Simulation summary

trigonal As3 Ga1 In3 Sb1 (No. 156) was studied in PET-OMat-S (machine-learned potential), where its volume equals 29.9 Å³ per atom.
Ba5TeSe4 (Immm) was studied in MACE-MPA-0 (machine-learned potential), where its lowest optical phonon at the zone centre (negative if imaginary) equals 46.80 cm⁻¹.
orthorhombic Hf1 Ni1 Ru1 Zn1 (No. 47) was studied in optPBE-vdW, where its lowest optical phonon at the zone centre (negative if imaginary) equals 125.4 cm⁻¹.
Within PBEsol, orthorhombic Pb2 Y1 (No. 63) (+1.5% isotropic strain within the (100) plane) is found to have a volume of 28.0 Å³ per atom. Experiment gives unstrained Pb2 Y1 (Cmcm) a volume of 27.77 Å³/atom (diffraction).
Within r2SCAN, YHOSe (P21/m) (remark: without LO-TO splitting) is found to have a highest zone-center phonon of 3639 cm⁻¹.
cubic Al1 Pt2 V1 (No. 225) was studied in PET-OMat-S (machine-learned potential), where its volume equals 14.9 Å³ per atom.
SrSeO4 (I41/a) (-2.25% biaxial strain in the (001) plane) was studied in LDA, where its volume equals 12.9 Å³ per atom. When unstrained SrSeO4 (P21/c) is measured, the volume is 14.52 Å³/atom (diffraction).
tetragonal Ca1 Lu2 N1 Sb1 (No. 123) was studied in r2SCAN, where its volume equals 20.9 Å³ per atom.
Within r2SCAN+D4, tetragonal Se3 Te1 Zn4 (No. 121) is found to have a static dielectric constant of 9.7.
Sn4HfS4Se6 (P3m1) (on the lattice of Sn4GeS4Se6) was studied in r2SCAN0, where its calculated smallest direct gap equals 2.680 eV.
ZnPSeS2 (C2/m) was studied in rVV10, where its hole mass (harmonic mean over directions) equals 0.655 m_e, its shear modulus (Hill average) equals 14.34 GPa, its Young's modulus (Hill average) equals 37.46 GPa and its Poisson's ratio (Hill average) equals 0.306.
YScIn2N4 (C2/m) (-2.4% biaxial strain in the (001) plane) was studied in PBEsol (remark: without LO-TO splitting), where its highest zone-center phonon equals 599 cm⁻¹.
Within r2SCAN+SOC, orthorhombic Ca1 Cd1 Cu4 O6 (No. 25) is found to have a density of states within about 0.4 eV of the Fermi level of 0.283 states/eV per atom.
triclinic As3 B4 Ga1 P1 Sb1 (No. 1) (uniaxial strain ε = -1.6% along [100]) was studied in PBEsol, where its volume equals 15.3 Å³ per atom.
Within mBEEF, MgScCu (Cmcm) (on the lattice of MgScPt) is found to have a density of states within about 0.2 eV of the Fermi level of 0.678 states/eV per atom.
hexagonal ruthenium monoboride (RuB) (No. 187) was studied in r2SCAN, where its density of states within about 0.2 eV of the Fermi level equals 0.261 states/eV per atom, its mean Fermi velocity equals 7.000 10⁵ m/s, its shear modulus (Hill average) equals 193.2 GPa, its Young's modulus (Hill average) equals 483.7 GPa, its elastic constant C11 equals 564.1 GPa and its elastic constant C12 equals 192.1 GPa.
Within r2SCAN, monoclinic Al1 Ga2 P2 Sb1 (No. 8) (+2% isotropic strain within the (100) plane) (remark: doubtful) is found to have a mean electronic relative permittivity of 10.47 and a long-wavelength refractive index (mean over directions) of 3.235.
Within MS1, Y2ZnFe3 (R-3m) is found to have a density of states within about 0.2 eV of the Fermi level of 0.999 states/eV per atom, a spin polarisation near the Fermi level of -34.93 % and a largest spin moment on one atom of 2.048 μB.
Within PET-OMAD-S (machine-learned potential), half-Heusler ZrIrAs (No. 216) is found to have a volume of 19.0 Å³ per atom.
tetragonal Al1 Ca1 Ni1 Si2 (No. 119) (fixed CaPdAlSi2 cell) was studied in HSE06 (remark: without LO-TO splitting), where its highest zone-center phonon equals 391 cm⁻¹.
Within AM05, orthorhombic As4 B1 Ga1 In2 (No. 25) is found to have a calculated band gap of 0.00 eV.
Within PET-OMAD-S (machine-learned potential), cubic Cd6 O8 Sn1 (No. 225) is found to have a longitudinal speed of sound in a polycrystal of 4.991 km/s, a transverse speed of sound in a polycrystal of 2.511 km/s and an elastic Debye temperature of 350.8 K.
Within HSE06, orthorhombic Cu3 Li1 (No. 25) (fixed PdCu3 cell) is found to have a density of states within about 0.2 eV of the Fermi level of 0.257 states/eV per atom.
tetragonal Ag1 Al2 Li1 S4 (No. 82) was studied in LDA (remark: doubtful: it includes the strain energy of another functional's geometry), where its formation energy equals -1.11 eV per atom.